Computed values

[BEEF-vdW] YRhPt (space group #74), neutral V_Rh, periodic cell with 36 atoms: density of states within about 0.4 eV of the Fermi level = 0.752 states/eV per atom
[DFT-r2SCAN] Ti4InBiN2(11-20) (space group #187), 6.4 Å thick film: work function = 3.69 eV
[DFT (LDA)] Ti3TaGa2C2 (space group #156) (remark: doubtful: it includes the strain energy of another functional's geometry): formation energy = -0.82 eV per atom
[r2SCAN+SOC] ScBiSe (space group P4/nmm), (110) surface, 10.8 Å film (remark: doubtful: it includes the strain energy of another functional's geometry): surface energy = 0.35 J/m²
[DFT-r2SCAN] Ca3PBr3 (space group #221): volume = 28.9 Å³ per atom
[r2SCAN+D3(BJ)] Nb6WAl (space group Pm-3), neutral W vacancy, 32-atom cell, from the pure elements: formation energy = 3.19 eV
[DFT-HSE06] MoNCl3 (space group P-1), sheet, 2 layers: ionization energy = 8.58 eV
[DFT-r2SCAN] CrB-type HfAl(1 1 0) (space group #63), 12.3 Å thick film: mean distance to the nearest neighbour = 2.726 Å, distance between the film's outermost nuclei = 10.92 Å, shortest distance between two atoms = 2.610 Å
[BLYP+D3(BJ)] ordered Mg0.5Cd0.5Se0.25Te0.75 (space group #25), neutral V_Te (site 2 of 2), supercell size: 32 atoms, reference: pure elements (remark: doubtful: it includes the strain energy of another functional's geometry): formation energy = 2.84 eV
[DFT-r2SCAN] TiV3O8 (space group #6): lattice constant a = 5.758 Å, lattice constant b = 3.673 Å, lattice constant c = 8.901 Å
[DFT-PBEsol] TiNbAl(11-20) (space group #194), 9.2 Å thick film: surface energy = 2.31 J/m²
[DFT-r2SCAN] PdPtGe(11-20) (space group #156), 6.1 Å thick film: mean distance to the nearest neighbour = 2.453 Å, distance between the film's outermost nuclei = 4.152 Å, shortest distance between two atoms = 2.427 Å
[DFT-HSE06] ordered Hf0.5Ti0.5TaCr (space group #12): volume = 16.1 Å³ per atom
[DFT-PBEsol] AgH3NBr(0 1 0) (space group #11), 8.9 Å thick film: surface energy = 0.11 J/m²
[DFT-HSE06] CuSnSb2(1 1 0) (space group #122), 4.3 Å thick film (remark: doubtful: it includes the strain energy of another functional's geometry): surface energy = 0.43 J/m²
[DFT-r2SCAN] CoSn (space group P63/mmc), (10-10) surface, 10.0 Å film: mean distance to the nearest neighbour = 2.511 Å, distance between the film's outermost nuclei = 8.303 Å, shortest distance between two atoms = 2.426 Å
[DFT-r2SCAN] FrLiMgTe2 (space group I-4m2), (100) surface, 11.5 Å film: surface energy = 0.44 J/m²
[DFT-HSE06] In3PAs2(10-10) (space group #164), 10.2 Å thick film (remark: doubtful): density of states within about 0.2 eV of the Fermi level = 0.403 states/eV per atom
[DFT-r2SCAN] Mn4Al3 (space group I4/mmm), (001) surface, 10.4 Å film: density of states within about 0.2 eV of the Fermi level = 0.956 states/eV per atom
[DFT-r2SCAN] Zr2VMo2Ir (space group #63): density of states within about 0.4 eV of the Fermi level = 0.772 states/eV per atom, energy of mixing from Zr2V3Ir and Zr2Mo3Ir in the P63/mmc structure = -20.75 meV/atom
[r2SCAN+D3(BJ)] InGa5S6 (space group P3m1): calculated widest gap near the Fermi level = 1.770 eV, calculated gap between filled and empty levels = 1.770 eV
[DFT-HSE06] ordered Ba0.75Ca0.25Te0.75Se0.25 (space group #38): calculated band gap = 2.31 eV
[DFT-r2SCAN] Ta12Ag2Ir13 (space group Fmm2), middle pair: lattice constant a = 11.89 Å, lattice constant b = 12.12 Å, lattice constant c = 11.96 Å, shortest distance between the two Ag atoms = 4.007 Å
[DFT-PBEsol] orthorhombic BeSiN2 (space group Pna21), In substituting for Si, 1 in 8 (remark: doubtful: the cell isn't fully relaxed): net spin moment of the cell = 0.879 μB, largest spin moment on one atom = 0.139 μB
[MS0] SrBi2O6 (space group #193), neutral V_Bi, periodic cell with 36 atoms: net spin moment of the cell = 5 μB, largest spin moment on one atom = 0.679 μB
[MACE-MPA-0 (machine-learned potential)] ordered Ba2As0.5P0.5 (space group #123): volume = 39.4 Å³ per atom
[r2SCAN+D3(BJ)] Hf4Se7Te (space group P3m1), P substituting for Se (site 4 of 7), 1 in 21 (remark: doubtful: the average over energy may be far from the value at the Fermi level itself, and can even change the other way): density of states within about 0.4 eV of the Fermi level = 0.152 states/eV per atom
[HSE03+SOC] Y2Pt2Bi(1 0 0) (space group #127), 3.9 Å thick film: work function = 4.20 eV
[DFT-PBEsol] CaNi5Al7 (space group #44), neutral Al_Ni (next to 6 Al and 4 Ni), supercell size: 26 atoms, reference: pure elements: formation energy = -0.14 eV
[BEEF-vdW] CoPdSi(1 0 0) (space group #129), 14.0 Å thick film: density of states within about 0.2 eV of the Fermi level = 0.811 states/eV per atom, spin polarisation near the Fermi level = -33.52 %, largest spin moment on one atom = 0.996 μB
[SevenNet-l3i5 (machine-learned potential)] TiVN (space group #14) (remark: without LO-TO splitting): highest zone-center phonon = 578 cm⁻¹
[DFT-r2SCAN] Cu2Sb-type MnAlGe: lattice constant a = 3.859 Å, lattice constant c = 5.975 Å; vs experiment: a = 3.914 Å